Q: What does PBEsol give for the neutral point defect V_Zr in tetragonal Zr2GeSiS2 [P-4m2, no. 115] (24-atom cell) (remark: doubtful)?
A: The total spin moment m_s of the cell is 0.281 Bohr magnetons and the maximum atom-resolved spin moment is 0.017 Bohr magnetons.

Task: estimate the LDA result for a sheet of TiSn2S6 [C2/m] (1 layer).
Answer: ionisation energy 6.54 eV

Task: estimate the PBE+D3 result for monoclinic Cd5MgO6 [Cm, no. 8].
Answer: formation energy -1.29 eV per atom

When HCdOCl (P63mc) is measured, a = 3.665 Å (Cd(OH)Cl type (C27)).
Task: estimate the r2SCAN result for hexagonal HCdOCl [P63mc, no. 186].
Answer: cell parameter a 3.687 angstrom and length of lattice vector c 10.27 angstrom

Q: What does PBE give for hexagonal Ag6Ca6As5P [P-6, no. 174] (remark: doubtful: it includes the strain energy of another functional's geometry)?
A: The formation energy is -0.77 eV per atom.

Q: What does PBEsol give for the (11-20) surface plane of rhombohedral PbSiC2 [R3m, no. 160] (10.2 Å film)?
A: The calculated energy band gap is 0.43 eV.

Experiment gives Sr2CrReO6 (Fm-3m) a saturation moment per atom of 0.129 μB (film, magnetometry).
Task: estimate the PW91 result for cubic double perovskite strontium chromium rhenium oxide (remark: doubtful).
Answer: total magnetic moment per atom 0.10 μ_B/atom

When WC (P-6m2) is measured, the volume is 10.38 Å³/atom (300 K, diffraction).
Task: estimate the PBE result for hexagonal WC [P-6m2].
Answer: atomic volume 10.5 Å^3/atom

Q: What does PW91 give for the (001) surface plane of orthorhombic W2Ta [Fmmm, no. 69] (6.8 Å film) (remark: doubtful: it includes the strain energy of another functional's geometry)?
A: The specific surface energy is 3.42 J/m2.

Task: estimate the RPBE result for the (111) surface plane of cubic MnCo3 [Pm-3m, no. 221] (7.9 Å film) (remark: doubtful: it includes the strain energy of another functional's geometry).
Answer: specific surface energy 2.17 J/m2

Task: estimate the HSE06@PBE result for the (010) surface plane of monoclinic Cd4S2SeTe [Cm, no. 8] (6.4 Å film).
Answer: ionisation energy 6.25 eV

Task: estimate the PET-OMat-S (machine-learned potential) result for monoclinic Sn2Si4C5Ge [Cm, no. 8].
Answer: Hill-averaged shear modulus G_H 101.5 GPa, VRH-averaged elastic modulus E 246.4 GPa, Poisson's ratio (Hill) 0.214, empirically estimated Vickers hardness 15.32 GPa, longitudinal sound velocity v_l (polycrystalline) 7.582 km s⁻¹ and speed of sound (shear waves, polycrystal) 4.572 km s⁻¹

Q: What does MACE-MPA-0 (machine-learned potential) give for orthorhombic Zn2SeTe [Pmn21, no. 31]?
A: The bulk modulus B is 49 GPa.

Task: estimate the MACE-MPA-0 (machine-learned potential) result for a neutral Se vacancy in Zn3SeTe2 [I-4m2] (30-atom cell, from the pure elements).
Answer: formation energy E_f 3.21 eV

Task: estimate the MACE-MPA-0 (machine-learned potential) result for the (11-20) surface plane of hexagonal NbSc [P-6m2, no. 187] (6.1 Å film).
Answer: specific surface energy 1.22 J/m2

In experiments on bulk ZnS (4H, P63mc), the band gap is 3.85 eV.
Task: estimate the LDA result for the (11-20) surface plane of 4H-zinc monosulfide (3.8 Å film).
Answer: calculated energy band gap 3.08 eV